Simulation summary

r²SCAN predicts that Rb2Hf4Zr2C3O6 [P21/c] has a volume of 15 Å³/atom.
r²SCAN gives PbCd4Al12S21 [Fmm2] a volume of 23 Å³/atom.
r²SCAN predicts that Mg3AlV8O16 [P-4m2] has a volume of 10 Å³/atom.
r²SCAN+rVV10 gives La4Pd2ThTe8 [C2] a volume of 31 Å³/atom.
r²SCAN gives CdZn3Be4Se8 [Pm] a volume of 20 Å³/atom.
r²SCAN predicts that Fe5SiSb2 [I4/mcm] has a volume of 14 Å³/atom.
r²SCAN gives ScTaW2C4 [P63mc] a volume of 11 Å³/atom.
PBEsol gives KTlSO4 [Pnma] a volume of 16 Å³/atom.
r²SCAN predicts that Co3PtO [R-3m] has a volume of 12 Å³/atom.
r²SCAN+rVV10 predicts that Li2TeO4 [P4122] has a volume of 11 Å³/atom. Experiment gives it a volume of 10.82 Å³/atom (diffraction).
r²SCAN predicts that Ga7TcSi8O28 [P1] has a volume of 11 Å³/atom.
r²SCAN gives PdSn2 [Pm-3m] a volume of 22 Å³/atom. When PdSn2 (I41/acd) is measured, the volume is 21.37 Å³/atom (diffraction).
r²SCAN+rVV10 gives Bi4Mg3Te9 [C2/m] a volume of 32 Å³/atom.
r²SCAN predicts that ReIrAl3 [P3m1] has a volume of 16 Å³/atom.
r²SCAN+rVV10 predicts that CsC4 [R-3m] has a volume of 23 Å³/atom.
r²SCAN+rVV10 predicts that BiInO2(OH)2 [Cm] has a volume of 13 Å³/atom.
HSE06 gives Be2Ga5P5Se2 [Imm2] a volume of 20 Å³/atom.
r²SCAN predicts that Mo3Au2Si6 [I4/mmm] has a volume of 14 Å³/atom.
r²SCAN gives EuZr3C2N2 [R-3m] a volume of 13 Å³/atom.
r²SCAN predicts that ZnSc2Ga2O7 [P63mc] has a volume of 11 Å³/atom.
r²SCAN+rVV10 predicts that Ac3Pb4 [Cmcm] has a volume of 36 Å³/atom.
r²SCAN predicts that Be2Si2C3 [P-4m2] has a volume of 9 Å³/atom.
r²SCAN+rVV10 gives SbSe2 [C2/m] a volume of 29 Å³/atom.
r²SCAN+rVV10 gives Sr2Mg2As2S [R-3m] a volume of 25 Å³/atom.